First-principles data

| crystal | space group | system | measured | theory | remark | result |
|---|---|---|---|---|---|---|
| alpha-tin monoxide | #129 | nanosheet, 2L | SnO (P4/nmm): electron affinity 3.8 eV (printed film about 4 nm thick, UPS) | LDA | - | electron affinity 3.7 eV |
| HfZr₃N₄ | #47 | - | - | WC | - | density of states within about 0.4 eV of the Fermi level 0.316 states/eV per atom |
| Ge₄Si₃C | #160 | substitutional Al on the Si site (site 1 of 3), site fraction 1/12 | - | vdW-DF-cx | doubtful: it includes the strain energy of another functional's geometry | substitution energy -1.2 eV |
| AlGa₃Sb₄ | #215 | neutral native Al interstitial, 32 atoms per supercell | - | GGA-PBE | - | largest shift of a host atom 0.147 Å |
| InGaP2 | P3m1 | neutral P vacancy (site 1 of 6), 36-atom cell | - | HSE06 | - | net spin moment of the cell 0.997 μB; largest spin moment on one atom 0.099 μB |
| AlB₃N₄ | #115 | substitutional Hg on the B site (site 2 of 2), dopant: Hg, 8.33% | - | r²SCAN | - | lattice constant a 2.746 Å; lattice constant c 7.979 Å; mean distance from the doped site to its 4 nearest neighbours 2.022 Å; change in volume per atom 8.652 % |
| tetragonal strontium titanate | #140 | - | volume 11.84 Å³/atom (diffraction) | PBE+U | - | volume 12 Å³/atom |
| TiVO₄ | #7 | - | - | GGA-PBEsol | - | energy of formation -2.8 eV/atom |
| AlAs (aluminum arsenide) | - | (110) surface, 10.1-Å-thick slab | - | PET-OMat-S (machine-learned potential) | - | surface energy 0.7 J/m2 |
| GeSc2Te4 | I-4m2 | (100) surface, 5.9 Å film | - | GGA-PBEsol | - | ionization energy 5.1 eV |
| Sc₃AlN₄ (11-20) | #166 | 7.7-Å-thick slab | - | GGA-PBEsol | - | surface energy 2.9 J/m2 |
| Sc3In2N5 | Immm | (010) surface, 4.6 Å film | - | GGA-PBEsol | - | surface energy 1.0 J/m2 |
| MgCdZn₂O₄ | #6 | neutral Cd vacancy, 32-atom supercell, elemental reference states | - | GGA-PBEsol | - | defect formation energy 4.6 eV |
| HfTe3 | P21/m | sheet, 1 layer | - | PBE+D3(BJ) | - | calculated band gap 0.0 eV |
| PtPdSi₂ (010) | #31 | 5.5-Å-thick slab | - | LDA | - | work function 5.3 eV |
| InGaSSe | #160 | nanosheet, 3L | - | r²SCAN+D4 | doubtful | electron affinity 4.5 eV |